{"formula": "Ge2N2O", "sg": "Cmc21, #36", "xc": "PET-OMat-S+D3(BJ) (machine-learned potential)", "volume [Å³/atom]": 13.8, "experiment": "volume = 13.68 Å³/atom (diffraction)"}
{"formula": "AlIn3Sb2As2", "sg": "C2, #5", "case": "(100) plane strained biaxially by -1.6%", "xc": "GGA-PBEsol", "energy relative to the unstrained cell [meV/atom]": 3.918, "mean in-plane stress, positive in tension [GPa]": -1.219}
{"formula": "Ru3Ta3Nb2", "sg": "R-3m, #166", "case": "6 GPa", "xc": "PW91", "density of states within about 0.2 eV of the Fermi level [states/eV per atom]": 0.973}
{"formula": "Sn2Cu2AuAg3", "sg": "Amm2, #38", "case": "(001) plane strained biaxially by -1.5%", "xc": "GGA-PBEsol", "density of states within about 0.2 eV of the Fermi level [states/eV per atom]": 0.263, "mean in-plane stress, positive in tension [GPa]": -1.587}
{"formula": "CsCl-type ZrCu", "case": "uniaxial strain ∥ [110]: +0.5%", "xc": "LDA", "density of states within about 0.2 eV of the Fermi level [states/eV per atom]": 1.278, "mean Fermi velocity [10⁵ m/s]": 3.232, "energy relative to the unstrained cell [meV/atom]": 0.094, "uniaxial stress, positive in tension [GPa]": 0.378}
{"formula": "ordered Ga0.75Al0.25N", "sg": "P-43m, #215", "case": "+2% (001) biaxial strain, out-of-plane dimension fixed", "xc": "GGA-PBEsol", "mean distance to the nearest neighbour [Å]": 1.940, "shortest distance from Ga to its first shell of neighbours [Å]": 1.973, "longest distance from Ga to its first shell of neighbours [Å]": 1.973}
{"formula": "O2-LiCoO2", "sg": "P63mc", "case": "-1.5% biaxial strain in the (0001) plane", "xc": "MACE-MPA-0 (machine-learned potential)", "energy relative to the unstrained cell [meV/atom]": 5.011, "mean in-plane stress, positive in tension [GPa]": -6.388}
{"formula": "Zn4SSe2Te", "sg": "P3m1, #156", "xc": "r²SCAN", "volume [Å³/atom]": 23.3}
{"formula": "ScCu2InO4", "sg": "C2/m", "case": "+3% biaxial strain in the (010) plane", "xc": "PBE0", "theoretical band gap [eV]": 3.01}
{"formula": "NiCoFe2", "sg": "Pmm2, #25", "xc": "EAM (force field)", "remark": "doubtful: it relaxed to a cell whose proportions differ from the given one's by over 8%; without LO-TO splitting", "highest zone-center phonon [cm-1]": 314}
{"formula": "WHfS4", "sg": "P-6m2", "case": "-0.8% biaxial strain in the (0001) plane", "xc": "rev-vdW-DF2", "lattice constant a [Å]": 3.309, "lattice constant c [Å]": 12.33, "density [g/cm³]": 6.963, "mean distance to the nearest neighbour [Å]": 2.477, "shortest distance from W to its first shell of neighbours [Å]": 2.448, "longest distance from W to its first shell of neighbours [Å]": 2.448}
{"formula": "CoGd2Si2", "sg": "C2/m, #12", "xc": "PBE+U", "magnetic moment [μB/atom]": 2.96}
{"formula": "Pd6GeSi2", "sg": "P-62m, #189", "xc": "GGA-PBEsol", "density of states within about 0.2 eV of the Fermi level [states/eV per atom]": 0.225}
{"formula": "Al2InAs2Sb", "sg": "Imm2, #44", "xc": "PBE+D3(BJ)", "remark": "doubtful: it includes the strain energy of another functional's geometry", "formation energy [eV/atom]": -0.22}
{"formula": "Hg2SnSeTe2", "sg": "P3m1, #156", "xc": "LDA", "density of states within about 0.2 eV of the Fermi level [states/eV per atom]": 0.275}
{"formula": "ordered Si0.5Ge0.5", "sg": "Ama2, #40", "xc": "GGA-PBEsol", "lattice constant a [Å]": 3.921, "lattice constant b [Å]": 11.09, "lattice constant c [Å]": 7.839, "density [g/cm³]": 3.926, "mean distance to the nearest neighbour [Å]": 2.378}